* rock-salt ScAs (space group Fm-3m): DFT-PBE cell volume per atom 20.7 Å³ per atom [lab value: volume 20.39 Å³/atom (diffraction)]